1. La₂YLuO₆ (space group Pm, No. 6), +1.6% biaxial strain in the (100) plane: DFT (PBE) volume 15.2 Å³ per atom
2. tetragonal SrZrO₃: BLYP volume 14.6 Å³ per atom; vs observed: SrZrO3 (Pnma): volume = 13.79 Å³/atom (diffraction)
3. TaCrRu₂N₄ (space group P3m1, No. 156): SevenNet-l3i5 (machine-learned potential) (remark: without LO-TO splitting) highest Γ-point phonon frequency 681 cm-1
4. In₄NPAs₂ (space group Cm, No. 8): PET-OMat-S (machine-learned potential) heat of formation -0.07 eV per atom